Computed values

WTi2VS8 (space group Cmm2, #35) by DFT (PBEsol) => volume 18.1 Å³/atom
In3AlN4 (space group Pm, #6), uniaxial strain ε = +2% along [100] by DFT (PBEsol) => computed band gap 0.24 eV
SrSnS2 (space group P2_1/c, #14) by DFT (PBE) (remark: doubtful) => mean electron effective mass 0.32 m_e
GeSi4 (space group R3m, #160), ε_biax = +2% in the (10-10) plane, all other strains zero by GFN1-xTB (tight binding) => computed smallest direct gap 0.980 eV
As4Se3S3, sheet, +1% uniaxial strain along a shortest lattice vector by HSE06 hybrid DFT (remark: doubtful) => ionization energy 6.25 eV
Ta3NbN4 (space group Pmm2, #25) by DFT (PBE) => density of states within about 0.2 eV of the Fermi level 0.044 states/eV per atom
Ba2AlAsSe6 (space group P4/mmm, #123) by PET-OMat-S (machine-learned potential) => formation energy -0.87 eV/atom
rock-salt magnesium monosulfide (space group Fm-3m, #225) by DFT (PBEsol) (remark: without LO-TO splitting) => highest zone-center phonon frequency 244 cm-1; vs measured: highest zone-centre phonon = 240 cm⁻¹ (infrared spectroscopy)
10H-ZnS (space group P63mc) by PBE0@PBE => computed band gap 4.07 eV; vs measured: ZnS (sphalerite, F-43m): band gap = 3.54 eV (298 K)
Al2NP (space group P3m1) by DFT (PBEsol) => volume 15.0 Å³/atom
SrFeInF7 (space group C2/c, #15) by PBE+U => largest spin moment on one atom 3.770 μB
Li2CuTeS3I (space group Cm, #8), -1% (010) biaxial strain by DFT (PBE) => volume 23.9 Å³/atom